Computed values

| formula | symmetry | case | functional | remark | result | expt. |
|---|---|---|---|---|---|---|
| AsPdRh | F-43m, no. 216 | - | PBEsol | - | lowest optical phonon frequency at Γ (imaginary shown as negative) 185.2 cm⁻¹ | - |
| F2Lu2OSe | R-3m, no. 166 | +2% biaxial strain in (11-20), no Poisson relaxation | PBEsol | - | total (electronic + ionic) dielectric constant 18.1 | - |
| AgGaHg2Te4 | I-42m, no. 121 | +2.4% biaxial strain in (001), no Poisson relaxation | r2SCAN | - | calculated bandgap 0.00 eV | - |
| stannite Cu2CdGeSe4 | I-42m | +1.6% uniaxial strain along [100], other dimensions held | PET-OMat-S+D3(BJ) (machine-learned potential) | - | lowest optical phonon frequency at Γ (imaginary shown as negative) 38.06 cm⁻¹ | - |
| CaLaMg4 | Immm, no. 71 | - | HSE06 | - | compression modulus 28 GPa | - |
| tellurium | P3_121, no. 152 | - | LDA | - | volume per atom 31.0 Å³ per atom | volume 34.00 Å³/atom (diffraction) |
| In2SSc2 | R-3m, no. 166 | -1% uniaxial deformation along [11-20] | r2SCAN | - | average strain perpendicular to the loading direction 0.249 % | - |
| Ag2BInS4 | I-4, no. 82 | +2% biaxial strain parallel to (001) | QSGW | - | calculated direct band gap 2.861 eV | - |
| GaGeRhRu | F-43m, no. 216 | - | MS2 | - | volume per atom 13.6 Å³ per atom | - |
| B3 magnesium telluride | - | lattice parameters set to MnTe values | HSE06 | without LO-TO splitting | highest Γ-point phonon frequency 245 cm⁻¹ | unstrained MgTe (phase not stated): zone-centre TO phonon 235 cm⁻¹ (300 K, Raman spectroscopy) |
| GaNi2Pd | P4/mmm, no. 123 | +0.8% biaxial strain parallel to (110) | PET-OMat-S (machine-learned potential) | - | volume per atom 12.8 Å³ per atom | - |
| Ba2I6NaTl | R3, no. 146 | - | PBEsol | - | compression modulus 14 GPa | - |
| ordered Sr0.5Ca0.5I0.25Br1.75 | Cm, no. 8 | - | HSE06+D3 | - | energy of mixing ΔE_mix (reference states: SrCaI4 and SrCaBr4, both in space group P2/m) 2.744 meV atom⁻¹ | - |
| AlAsGaN | Pmn2_1, no. 31 | - | MACE-MPA-0 (machine-learned potential) | - | G_H 33.94 GPa; modulus of elasticity (Hill average) 88.92 GPa; VRH Poisson's ratio 0.310; Vickers hardness predicted by an empirical model 5.125 GPa; v_L (polycrystal) 5.141 km s⁻¹; transverse sound velocity v_t of the polycrystalline aggregate 2.698 km s⁻¹ | - |
| cobalt monoboride | Pnma, no. 62 | - | BEEF-vdW | without LO-TO splitting | highest Γ-point phonon frequency 722 cm⁻¹ | - |
| Ti3Mn | Immm | at 3 GPa | r2SCAN+rVV10 | - | volume per atom 14.7 Å³ per atom | - |
| MnNiRhTa | I-4m2, no. 119 | - | LDA | doubtful: it includes the strain energy of another functional's geometry | formation energy from the elements -0.26 eV atom⁻¹ | - |
| ordered Li2ZrSe1.5S1.5 | Cm, no. 8 | - | PBEsol | doubtful | m_e* 0.72 m₀ | - |
| lithium niobite | P6_3/mmc, no. 194 | - | r2SCAN+D3(BJ)-ATM | - | volume per atom 9.4 Å³ per atom | volume 9.66 Å³/atom (diffraction) |
| ordered In0.8Al0.2P | Imm2, no. 44 | - | r2SCAN | - | harmonic average of the effective mass of holes over crystal directions 0.236 m₀; highest phonon frequency at q = 0 for the cell used in the calculation 417.0 cm⁻¹ | - |
| GeO4Ti | P-42_1m, no. 113 | - | HLE17 | - | calculated bandgap 1.78 eV | - |
| PdPtRhZr | Pmmm, no. 47 | - | HSE06 | without LO-TO splitting | highest Γ-point phonon frequency 207 cm⁻¹ | - |
| Cu2LaY | P4/mmm, no. 123 | - | optPBE-vdW | doubtful | mean magnitude of the group velocity on the Fermi surface 4.179 10⁵ m/s | - |
| Ge2Nb2Y | I4/mmm, no. 139 | - | r2SCAN | - | bulk resistivity at room temperature 13.5 μΩ cm | - |